formula  space group  case  method  remark  result  experimental value
VCaO2  C2/m, no. 12  substitutional Ti on the vanadium site (Ti_V), substitution level 1/8  LDA  doubtful: the moment doesn't fit the electron count, so bands are partly filled on this k-mesh  net spin moment of the cell 1.806 μB; largest spin moment on one atom 2.064 μB  -
Mg2CdSn3O6  P1  S substituting for O (site 2 of 3), 1 in 12  PBE0  -  theoretical widest gap near the Fermi level 3.058 eV; theoretical gap between filled and empty levels 3.058 eV  -
Al5CoSc3  Amm2, no. 38  neutral Al vacancy (V_Al) (6-fold site), 36 atoms per supercell, pure elements as reference  PBEsol  -  formation energy 2.1 eV  -
Co3Al4  R-3m  (0001) surface, 19.2 Å film  LDA  -  work function 4.5 eV  -
Zn4PdCa2Si3  P-4m2, no. 115  substitutional Au on the Zn site (Au_Zn) (site 3 of 3), substitution level 1/12  MS-B86bl  -  density of states within about 0.4 eV of the Fermi level 0.313 states/eV per atom  -
Ta4CN3  P-6m2  -  r2SCAN+SOC  -  theoretical band gap 0.0 eV  -
Hf2Ge  I4/mcm, no. 140  substitutional Re on the Hf site (Re_Hf), substitution level 1/16  HSE06  doubtful: it includes the strain energy of another functional's geometry  substitution energy 1.6 eV  -
Sr3Ga2O6  I4/mmm  -  MS1  -  hole mass (harmonic mean over directions) 1.121 m_e  -
Sc2MgGeO6  R3, no. 146  substitutional Zr on the Sc site (Zr_Sc) (site 1 of 2), substitution level 1/14  vdW-DF-cx  doubtful: it includes the strain energy of another functional's geometry  substitution energy 2.4 eV  -
Ge4Si11C  Cm  neutral Ge vacancy (site 2 of 4), 32-atom cell, from the pure elements  PET-MAD-S 1.6 (machine-learned potential)  -  formation energy 2.9 eV  -
YCuO3  Pnma  (100) surface, 9.3 Å film  MACE-MPA-0 (machine-learned potential)  -  surface energy 0.9 J/m2  -
Ca2Al2O5  Ima2  Ru substituting for Al (4-fold site), 1 in 8  r²SCAN  -  net spin moment of the cell 3 μB  -
AcCsS2  R-3m, no. 166  substitutional As on the S site (As_S), substitution level 1/14  DD-r2SCANH  -  theoretical gap between filled and empty levels 2.050 eV; net spin moment of the cell 1 μB; largest spin moment on one atom 0.652 μB  -
Tb2Fe2CSi2  C2/m  -  r²SCAN  -  net magnetic moment 1.8 μB/atom  -
Al3FeLa3Si2  P31m, no. 157  substitutional Ge on the Si site (Ge_Si), substitution level 1/6  r²SCAN  -  lattice constant a 7.162 Å; lattice constant c 4.404 Å; mean distance from the doped site to its 9 nearest neighbours 3.041 Å; change in volume per atom 0.370 %  -
Co5Mn  Amm2, no. 38  -  PBEsol  doubtful  density of states within about 0.4 eV of the Fermi level 1.319 states/eV per atom; spin polarisation near the Fermi level -7.44 %; largest spin moment on one atom 1.407 μB  -
La3GeS2  Immm  (001) surface, 12.5 Å film  r2SCAN+SOC  -  work function 2.1 eV  -
wolframite-type MgMoO4  P2/c  (110) surface, 7.2 Å film  HISS  -  ionization energy 9.4 eV  -
Sn2Cd2Rb3Cs  Pm, no. 6  -  AM05  -  theoretical widest gap near the Fermi level 0.245 eV; theoretical gap between filled and empty levels 0.245 eV  -
strontium aluminate  Ama2, no. 40  substitutional N on the O site (N_O) (site 1 of 3), 12.5% N doping  optB86b-vdW  -  net spin moment of the cell 1 μB; largest spin moment on one atom 0.500 μB  -
IrCuS2  P21/m, no. 11  -  PBEsol  -  bulk modulus 124 GPa  -
Al8N4P2SbAs  Pm  -  MACE-MPA-0 (machine-learned potential)  -  shear modulus (Hill average) 38.83 GPa; Young's modulus (Hill average) 103.1 GPa; highest zone-centre vibration of the computed cell 626.0 cm⁻¹; Poisson's ratio (Hill average) 0.328; longitudinal speed of sound in a polycrystal 6.639 km/s; transverse speed of sound in a polycrystal 3.361 km/s  -
HfZrZn4  Immm  (100) surface, 4.3 Å film  OFR2  doubtful: it includes the strain energy of another functional's geometry  surface energy 1.6 J/m2  -
FeRuMgP2  I-4m2, no. 119  neutral Fe-on-Mg antisite (Fe_Mg), 25 atoms per supercell, pure elements as reference  PET-OMat-S (machine-learned potential)  -  formation energy 2.0 eV  -
powellite (calcium molybdate)  -  -  HSE06  -  volume 13 Å³/atom  volume 12.98 Å³/atom (diffraction)
BiAlTe3  P21/m  (110) surface, 11.1 Å film  HSE06  -  mean distance to the nearest neighbour 2.700 Å; distance between the film's outermost nuclei 10.81 Å; shortest distance between two atoms 2.507 Å  -
Zn2BaAsSb(100)  P4/nmm, no. 129  9.7 Å slab  LDA  -  work function 3.8 eV  -
Ni4CoFe2(110)  I4/mmm, no. 139  8.7 Å slab  PBEsol  -  density of states within about 0.2 eV of the Fermi level 1.346 states/eV per atom; spin polarisation near the Fermi level -62.55 %; largest spin moment on one atom 2.932 μB  -
Ta4AlC3  P63/mmc  Pb substituting for Al, 25% Pb  LDA  -  density of states within about 0.4 eV of the Fermi level 0.316 states/eV per atom  -
Ni3RuTi4  P4/mmm, no. 123  -  HSE06  -  density of states within about 0.4 eV of the Fermi level 0.834 states/eV per atom  -
BaCuSi  P4/nmm  -  PET-OMAD-S (machine-learned potential)  -  formation energy -0.3 eV/atom  -
Ni2PtCo2(001)  C2/m, no. 12  4.0 Å slab  PBEsol  -  mean distance to the nearest neighbour 2.415 Å; distance between the film's outermost nuclei 2.916 Å; shortest distance between two atoms 2.401 Å  -